CsCl-type FeTi by EAM (force field) → volume 14 Å³ per atom [measured: volume = 13.18 Å³/atom (diffraction)]